RPBE predicts that neutral Al on the Cu site in Al₂CuN₄Si (P6̄m2) (supercell of 32 atoms) has a near-Fermi-level density of states (DOS, window half-width ≈ 0.4 eV) of 0.115 states/eV per atom.
r2SCAN meta-GGA gives As substituting for Si in Ge2Si (P21/m) (1 in 8) (remark: doubtful: it includes the strain energy of another functional's geometry) a substitution energy E_sub of 0.43 eV.
rSCAN predicts that zinc-blende magnesium selenide has a V/N of 26.1 Å3/atom.
DFT (PBE) gives a neutral Al vacancy (site 3 of 5) in GaAl5P6 (P3m1) (36-atom cell, from the pure elements) (remark: doubtful: it includes the strain energy of another functional's geometry) a formation energy E_f of 4.92 eV.
MACE-MPA-0 (machine-learned potential) predicts that As₄BiP₂Pd₈SbSr₄ (I4mm) has a transverse elastic wave velocity in the polycrystal of 1.690 km/s and an elastic Debye temperature θD of 205.2 K.
HSE06@PBE predicts that an ordered In₀.₅Ga₀.₅N(112̄0) slab (R3m) (t_film = 10.2 Å) has a computed smallest direct gap of 1.440 eV. Experimentally, In0.5Ga0.5N (alloy, wurtzite, P63mc) has a band gap of 1.75 eV (film, 295 K, optical absorption).
r2SCAN+rVV10 gives a nanosheet of ordered TiNCl₀.₅Br₀.₅ (Pmm2) (1-layer-thick film) (remark: doubtful) an E_vac − E_VBM of 6.46 eV.
DFT (PBE) predicts that a Hf substitutional on W in CNNbW (P3m1) (substituted fraction x = 1/9) has a near-Fermi-level density of states (DOS, window half-width ≈ 0.4 eV) of 0.313 states/eV per atom.
DFT (PBE) predicts that Si3Ge5 (P-43m) has a crystallographic density Dx of 4.155 g cm⁻³, a mean nearest-neighbour distance of 2.434 angstrom, an a-axis lattice constant of 5.634 angstrom, an average distance from Ge to its 4 nearest neighbors of 2.446 angstrom and an average distance from Si to its 4 nearest neighbors of 2.429 angstrom.
r2SCAN+rVV10 predicts that the (0001) surface of HfNi3 (R-3m) (6.3 Å film) has a near-Fermi-level density of states (DOS, window half-width ≈ 0.2 eV) of 0.879 states/eV per atom.
PET-MAD-S 1.6 (machine-learned potential) predicts that ordered Ge₁.₅SnSi₀.₅N₄ (C2) has a V/N of 12.1 Å3/atom.
DFT (PBEsol) gives a neutral S interstitial in CuGaSTe (R3m) (28-atom cell) a largest host-atom relaxation distance of 0.968 angstrom.
rev-vdW-DF2 predicts that S substituting for Se (site 3 of 4) in NbMo3Se8 (Pmm2) (1 in 16) (remark: doubtful) has a near-Fermi-level density of states (DOS, window half-width ≈ 0.4 eV) of 0.287 states/eV per atom.
PBE+D3(BJ) predicts that ordered BiSbSe₀.₅S₁.₅Te (Pm) has a formation energy of -0.27 eV atom⁻¹.
PET-MAD-S 1.6 (machine-learned potential) gives an ordered In₀.₂Al₀.₈P₀.₄As₀.₆(112̄0) slab (R3m) (t_film = 4.0 Å) a surface energy σ of 0.64 J m⁻².
DFT (PBEsol) predicts that a B2 AlIr(110) slab (t_film = 12.7 Å) has a surface energy σ of 2.02 J m⁻².